Within AM05, Ca2SeSO2 [R3m, No. 160] is found to have a volume per atom of 19 Å³ per atom.
Cu3S2Se [P3m1, No. 156] was studied in DFT-r2SCAN, where its volume per atom equals 18 Å³ per atom.
BaSrTi2O6 [Amm2] (-0.5% uniaxial strain along [100]) was studied in rigid-ion Morse (force field) (remark: doubtful), where its volume per atom equals 12 Å³ per atom.
PdSe [Fm-3m] was studied in PET-OMAD-S (machine-learned potential), where its volume per atom equals 17 Å³ per atom. Experiment gives PdSe (P42/mbc) a volume of 19.50 Å³/atom (153 K, diffraction).
ScRe6Sn6 [P6/mmm] was studied in DFT-PBE, where its volume per atom equals 19 Å³ per atom.
Within DFT (LDA), WC-type NbN is found to have a volume per atom of 11 Å³ per atom. Experiment gives it a volume of 10.44 Å³/atom (diffraction).
Within PET-MAD-S 1.6 (machine-learned potential), Ti2CN [R-3m, No. 166] (+4.5% [1-100] uniaxial strain) is found to have a volume per atom of 10 Å³ per atom.
Within PET-OMat-S (machine-learned potential), WHfO5 [C2/m, No. 12] (Cm ordering, 86% unlike pairs) is found to have a volume per atom of 15 Å³ per atom.
Ti3HfO8 [P2, No. 3] ((001) in-plane biaxial strain of +2.25%) was studied in PET-OMAD-S (machine-learned potential), where its volume per atom equals 11 Å³ per atom.
Within PBE+D3(BJ), W2O3S3 [Cmm2, No. 35] (-1% [010] uniaxial strain) is found to have a volume per atom of 23 Å³ per atom.
AlSc4N5 [Immm, No. 71] ((001) in-plane biaxial strain of +3%) was studied in WC, where its volume per atom equals 11 Å³ per atom.
PbSi4CGe4 [Imm2, No. 44] ((001) in-plane biaxial strain of +2%) was studied in DFT-r2SCAN, where its volume per atom equals 21 Å³ per atom.
Within DFT-PBE, Ni5Fe5Y2 [Amm2, No. 38] is found to have a volume per atom of 14 Å³ per atom.
Within PBE+D3(BJ), YLaTe6 [Amm2, No. 38] ((001) in-plane biaxial strain of -1%) is found to have a volume per atom of 30 Å³ per atom.
Within MACE-MPA-0 (machine-learned potential), SnTiSi2O8 [P3, No. 143] (under 4.5 GPa) is found to have a volume per atom of 17 Å³ per atom.
AgMo [Cmme, No. 67] was studied in DFT-PBEsol, where its volume per atom equals 16 Å³ per atom.
Within DFT-PBE, VTa4C5 [C2/m, No. 12] (under 6 GPa) is found to have a volume per atom of 11 Å³ per atom.
Os [P63/mmc] was studied in PET-OMAD-S (machine-learned potential), where its volume per atom equals 14 Å³ per atom. In the lab, it shows a volume of 13.98 Å³/atom (diffraction).
Mn2Fe2CaO8 [C2/m, No. 12] was studied in PBE+U, where its volume per atom equals 11 Å³ per atom.
GeSi3C3Sn [P3m1, No. 156] (+1.6% [11-20] uniaxial strain) was studied in GFN1-xTB (tight binding), where its volume per atom equals 14 Å³ per atom.
SiTa [I-4m2, No. 119] was studied in PET-OMAD-S (machine-learned potential), where its volume per atom equals 16 Å³ per atom.
Al2ZnSe4 [I-4, No. 82] (-2% [001] uniaxial strain) was studied in DFT-PBE, where its volume per atom equals 25 Å³ per atom. In the lab, unstrained Al2ZnSe4 (I-4) shows a volume of 23.58 Å³/atom (diffraction).
Within SevenNet-l3i5 (machine-learned potential), MnFe5O8 [F-43m, No. 216] is found to have a volume per atom of 12 Å³ per atom.
Within GFN1-xTB (tight binding), WSSe [P-3m1, No. 164] ((0001) in-plane biaxial strain of +3%) is found to have a volume per atom of 19 Å³ per atom.